r²SCAN run on Hf₂MnSe₄ [C2/m] finished: total magnetic moment per atom = 0.58 μB per atom
HSE run on KVHFI2 [Pmmm] finished: total magnetic moment per atom = 0.33 μB per atom
rVV10 run on C4H12Br4FeAs [F-43m], +1.5% shear strain between [001] and [110] finished: total magnetic moment per atom = 0.23 μB per atom
r²SCAN run on AgMnZnAsTe₄ [I4̄] finished: total magnetic moment per atom = 0.62 μB per atom
r²SCAN run on La2Ni4CoSi3 [P-4m2], +1.8% shear strain between [100] and [001] finished: total magnetic moment per atom = 0.23 μB per atom
optPBE-vdW run on MnFe₃In₄ [P4/mmm] finished: total magnetic moment per atom = 1.27 μB per atom
rVV10+SOC run on TiV₃Te₈ [R3̄m], uud spin arrangement finished: total magnetic moment per atom = 0.13 μB per atom
OFR2 run on Ag₂NiGeSe₄ [I4̄], magnetic moments reversed on every other (110) plane (remark: doubtful) finished: total magnetic moment per atom = 0.00 μB per atom
WC run on MnFeCoNi [Pmmm] finished: total magnetic moment per atom = 0.00 μB per atom [experimental value: MnFeCoNi (fcc, Fm-3m): saturation moment per atom 0.19 μB (as-cast, not at 0 K)]
r²SCAN0 run on CrSeSO₈ [Cm] finished: total magnetic moment per atom = 0.18 μB per atom
r²SCAN run on Mn5Au7 [C2/m] finished: total magnetic moment per atom = 1.82 μB per atom
GGA-PBEsol run on inverse Heusler Mn₂CoGe [F4̄3m], -2.25% (001) biaxial strain finished: total magnetic moment per atom = 0.75 μB per atom [experimental value: unstrained Mn2CoGe (F-43m): saturation moment per atom 0.7475 μB (polycrystal, 5 K, SQUID)]